Simulation summary

Calculations on hcp magnesium metal with PBE+D3 yield a volume per atom of 22.0 Å³ per atom. In experiments on it, the volume is 23.24 Å³/atom (diffraction).